DFT results

ilmenite CdTiO3 (R-3) | SevenNet-l3i5 (machine-learned potential) | energy relative to the Imma structure: -46.16 meV/atom
GaB3As4 (Pmm2) | SevenNet-0 (machine-learned potential) | elastic Debye temperature: 381.5 K
TiNbCl6 (Fm-3m), pressure: 1 GPa | AM05 | density of states within about 0.2 eV of the Fermi level: 0.614 states/eV per atom
B5NP4 (Cm), -2% uniaxial strain along [010] | DFT-PBEsol | calculated band gap: 0.54 eV
LiSbHf2O6 (I-42m), at 4 GPa | DFT-PBEsol | volume: 12.3 Å³/atom
TlRbAu2O4 (Amm2), in the CsRbAu2O4 lattice | HSE06@PBE | calculated smallest direct gap: 3.421 eV
BaMgSeTe (R3m) | DFT-PBEsol | volume: 30.1 Å³/atom
rock-salt InN (Fm-3m), +1.5% biaxial strain in the (001) plane | GFN1-xTB (tight binding) | volume: 14.7 Å³/atom; vs experiment: unstrained InN (P63mc): volume = 15.39 Å³/atom (diffraction)
PtAgCu2 (R-3m), -0.8% [0001] uniaxial strain | vdW-DF-C09 | calculated band gap: 0.00 eV
MoNbSe4 (P-6m2), at 2 GPa | PBE+D3(BJ) | lattice constant a: 3.322 Å | lattice constant c: 12.31 Å | density: 7.125 g/cm³ | mean distance to the nearest neighbour: 2.549 Å | shortest distance from Se to its first shell of neighbours: 2.529 Å | longest distance from Se to its first shell of neighbours: 2.568 Å
RbCaInP2 (P-4m2), ε_biax = -1.2% in the (001) plane | DFT-PBEsol | energy relative to the unstrained cell: 2.099 meV/atom | mean in-plane stress, positive in tension: -0.825 GPa
Ba2ScNbO6 (P4/mmm), +2% uniaxial strain along [110] | DFT-r2SCAN | calculated smallest direct gap: 0.957 eV